{"formula": "Pu3Ga", "sg": "Pm-3m", "xc": "r²SCAN", "formation energy from the elements [eV atom⁻¹]": -0.42, "experiment": "formation enthalpy = -158.2 kJ/mol (solution calorimetry)"}
{"formula": "FeTiO3", "sg": "P1", "xc": "r²SCAN+U", "formation energy from the elements [eV atom⁻¹]": -2.59, "experiment": "FeTiO3 (ilmenite, R-3): formation enthalpy = -1232 kJ/mol (298 K)"}
{"formula": "Pd4AgAu2", "sg": "P1", "xc": "r²SCAN", "formation energy from the elements [eV atom⁻¹]": -0.08}
{"formula": "C13H13N3O2S", "sg": "P-1", "xc": "r²SCAN+rVV10", "formation energy from the elements [eV atom⁻¹]": -0.13}
{"formula": "Sr2NiTeO6", "sg": "Fm-3m", "xc": "r²SCAN+U", "formation energy from the elements [eV atom⁻¹]": -2.22}
{"formula": "Cs4SnO4", "sg": "P2_1/c", "xc": "r²SCAN+rVV10", "formation energy from the elements [eV atom⁻¹]": -1.70}
{"formula": "Ti3In", "sg": "Pm-3m", "xc": "r²SCAN", "formation energy from the elements [eV atom⁻¹]": -0.19}
{"formula": "Tl3PaPu2Se6", "sg": "C2/m", "xc": "r²SCAN+rVV10", "formation energy from the elements [eV atom⁻¹]": -1.33}